First-principles data

trigonal K4Hf5O12 in P-3m1, trigonal was studied in DFT-r2SCAN, where its computed VBM–CBM gap equals 3.8 eV. perovskite ScVO3 was studied in DFT-HSE06, where its computed VBM–CBM gap equals 2.7 eV. Within DFT-HSE06, Tl3FeO6 in R-3 is found to have a computed VBM–CBM gap of 1.1 eV. Within DFT-HSE06, GaTeCl in Pnnm is found to have a computed VBM–CBM gap of 3.0 eV. Within DFT-r2SCAN, ScSn2 in I41/amd is found to have a computed VBM–CBM gap of 0.0 eV. tetragonal MnAu2 in I4/mmm, tetragonal was studied in DFT-r2SCAN, where its computed VBM–CBM gap equals 0.0 eV. Within r2SCAN+rVV10, orthorhombic Tm2NiSn6 in Cmmm, orthorhombic (remark: 4f levels left out) is found to have a computed VBM–CBM gap of 0.0 eV. Within DFT-HSE06, rhombohedral Ca2PF in R-3m, rhombohedral is found to have a computed VBM–CBM gap of 2.0 eV. beta-SrCN2 in R-3m was studied in DFT-HSE06, where its computed VBM–CBM gap equals 4.4 eV. orthorhombic Ag2SiS3 in Cmc21, orthorhombic was studied in DFT-r2SCAN, where its computed VBM–CBM gap equals 1.7 eV. orthorhombic AlSiCN in Pmn21, orthorhombic was studied in GW (G0W0 from HSE06), where its computed VBM–CBM gap equals 4.8 eV. Within DD-r2SCANH with spin-orbit coupling, rhombohedral AlSiTe in R-3m, rhombohedral is found to have a computed VBM–CBM gap of 1.8 eV. orthorhombic YMnSi in Pnma, orthorhombic was studied in DFT-r2SCAN, where its computed VBM–CBM gap equals 0.0 eV. Within DFT-r2SCAN, OsB in P-6m2 is found to have a computed VBM–CBM gap of 0.0 eV. Within DFT-r2SCAN, rhombohedral Cu3Mn3S8 in R-3m, rhombohedral is found to have a computed VBM–CBM gap of 0.0 eV. Within DFT-HSE06, Ca2SeBr2 in P-3m1 is found to have a computed VBM–CBM gap of 4.3 eV. Within DFT-HSE06, Cu4ZrSe4 in P-43m is found to have a computed VBM–CBM gap of 2.5 eV. Within DFT-HSE06, monoclinic LaCd3(CN2)2F5 in Cm, monoclinic is found to have a computed VBM–CBM gap of 3.5 eV. Sm2PdO4 in Cmce was studied in DFT-HSE06 (remark: 4f levels left out), where its computed VBM–CBM gap equals 1.7 eV. Within DFT-HSE06, OsSbTe in P21/c is found to have a computed VBM–CBM gap of 1.4 eV. rhombohedral Ca2MnWO6 in R3, rhombohedral was studied in DFT-HSE06, where its computed VBM–CBM gap equals 3.4 eV. monoclinic Pb2O3 in P21/c, monoclinic was studied in an optimally tuned hybrid with spin-orbit coupling, where its computed VBM–CBM gap equals 2.1 eV. tetragonal Ra2HBr2F in P4/nmm, tetragonal was studied in DFT-HSE06, where its computed VBM–CBM gap equals 4.8 eV. hexagonal Ca3(BO3)As in P63/mmc, hexagonal was studied in HSE06 with spin-orbit coupling, where its computed VBM–CBM gap equals 3.0 eV. Cs2PdBi2 in Cmcm was studied in DFT-HSE06, where its computed VBM–CBM gap equals 1.0 eV. Within DFT-HSE06, monoclinic CuInTeS in Cc, monoclinic is found to have a computed VBM–CBM gap of 1.1 eV. orthorhombic TaW3 in Immm, orthorhombic was studied in DFT-r2SCAN, where its computed VBM–CBM gap equals 0.0 eV. In experiments on ZnTiO3 (R-3), the band gap is 3.1 eV. hexagonal ZnTiO3 was studied in DD-r2SCANH with spin-orbit coupling, where its computed VBM–CBM gap equals 5.2 eV. Measurements on ZnP2 (P21/c) find a band gap of 1.6 eV (beta, monoclinic, exciton optical spectroscopy). black ZnP2 was studied in DFT-HSE06, where its computed VBM–CBM gap equals 1.4 eV. tetragonal Cd5OS4 in I-4m2, tetragonal was studied in GW (G0W0 from HSE06), where its computed VBM–CBM gap equals 2.3 eV. monoclinic BaCrF7 in P21/c, monoclinic was studied in r2SCAN+U, where its computed VBM–CBM gap equals 0.0 eV. monoclinic CuMgInTe3 in Cm, monoclinic was studied in r2SCAN+rVV10, where its computed VBM–CBM gap equals 0.8 eV.